GGA-PBEsol predicts that ordered BaIn2.5Al0.5Ga (#115) has a cell volume per atom of 26.3 A^3/atom.
HSE predicts that Rb3Li3ZnCd2S6 (#22) has a cell volume per atom of 23.8 A^3/atom.
MACE-MPA-0 (machine-learned potential) gives Mg2ZnCd3Se4Te2 (#8) a cell volume per atom of 30.1 A^3/atom.
SevenNet-0+D3(BJ) (machine-learned potential) predicts that K3Ag3SbAs (#160) has a cell volume per atom of 28.1 A^3/atom.
rev-vdW-DF2 predicts that SnTe2 (#164) has a cell volume per atom of 32.6 A^3/atom.
PET-MAD-S 1.6 (machine-learned potential) gives Ta2Nb2Ru (#139) a cell volume per atom of 17.1 A^3/atom.
GGA-PBEsol gives AgCuGa4 (P4/mmm) a cell volume per atom of 17.3 A^3/atom.
GGA-PBEsol predicts that CaTiF6 (#12) has a cell volume per atom of 17.4 A^3/atom. Experimentally, CaTiF6 (R-3m) has a volume of 16.99 Å³/atom (diffraction).
rVV10 gives CdSnSCl2 (Cmcm) a cell volume per atom of 25.2 A^3/atom.
r²SCAN gives Ba4Co3NiGa8 (Cm) a cell volume per atom of 21.7 A^3/atom.
PET-MAD-S 1.6 (machine-learned potential) gives Rb2WClI5 (I4mm) a cell volume per atom of 38.5 A^3/atom.
r²SCAN predicts that ordered ZrMo0.5W0.5Si (#12) has a cell volume per atom of 17.2 A^3/atom.
GGA-PBEsol gives CsCuCoS2 (#119) a cell volume per atom of 20.3 A^3/atom.
rev-vdW-DF2 predicts that NbWS3Se (P1) has a cell volume per atom of 19.1 A^3/atom.
GGA-PBEsol gives Co5Te6 (R-3) a cell volume per atom of 18.1 A^3/atom.
PET-OMAD-S (machine-learned potential) gives Lu2Te3 (#70) a cell volume per atom of 31.5 A^3/atom.
r²SCAN gives Pt3Pd2Cu (#164) a cell volume per atom of 14.6 A^3/atom.
HSE gives RbMgAgTe2 (#119) a cell volume per atom of 32.6 A^3/atom.
EAM (force field) predicts that Ti4Mo2CoNi (#139) has a cell volume per atom of 15.5 A^3/atom.
HSE predicts that PtF4 (#109) (remark: doubtful: two programs disagree under PBEsol) has a cell volume per atom of 13.3 A^3/atom. Measurements on PtF4 (Fdd2) find a volume of 12.71 Å³/atom (293 K, diffraction).
GGA-PBEsol gives ordered LiTe0.5S1.5 (#14) a cell volume per atom of 19.4 A^3/atom.
GGA-PBEsol gives CaCdPb (#189) a cell volume per atom of 26.8 A^3/atom.
GGA-PBEsol predicts that Pd4AgAu2 (#15) has a cell volume per atom of 15.5 A^3/atom.
r2SCAN+D3(BJ)-ATM gives NbMoRuC (#187) a cell volume per atom of 13.2 A^3/atom.